Computed values

ZnO [P63/mmc]
functional: r2SCAN+D3(BJ)
atomic volume: 13.6 Å³/atom
expt.: ZnO (P63mc): volume 11.90 Å³/atom (293 K, diffraction)